DFT results

## MnSiTe2 (space group Pmn21)
r2SCAN+rVV10 results
formation energy: -0.14 eV/atom

## FeKO2 (space group I-42d)
PBE results
formation energy: -1.52 eV/atom
experimental value: FeKO2 (Pbca): formation enthalpy = -1.79 eV/atom (298 K, thermochemical tables)

## Cu2USi2 (space group I4/mmm)
PBE results
formation energy: -0.32 eV/atom

## La2GeI2 (space group R-3m)
optB86b-vdW results
formation energy: -1.30 eV/atom

## Be2CaAs2 (space group P-3m1)
r2SCAN+rVV10 results
formation energy: -0.77 eV/atom

## CoNb3 (space group Pm-3n)
r2SCAN results
formation energy: -0.01 eV/atom

## InRh2Ce (space group I4/mmm)
PBE results
formation energy: -0.62 eV/atom

## Cs4KBr5 (space group R-3m)
r2SCAN+rVV10 results
formation energy: -2.02 eV/atom

## PbO2 (space group R-3m)
r2SCAN+rVV10 results
formation energy: -0.93 eV/atom
experimental value: PbO2 (plattnerite, P42/mnm): formation enthalpy = -277.4 kJ/mol (298.15 K)

## MnRb2Cl5 (space group Cmcm)
r2SCAN+U+rVV10 results
formation energy: -1.79 eV/atom

## LiH6AsO6 (space group P31c)
PBEsol results
formation energy: -1.28 eV/atom

## NiRbO3 (space group P63/mmc)
r2SCAN+U results
formation energy: -0.89 eV/atom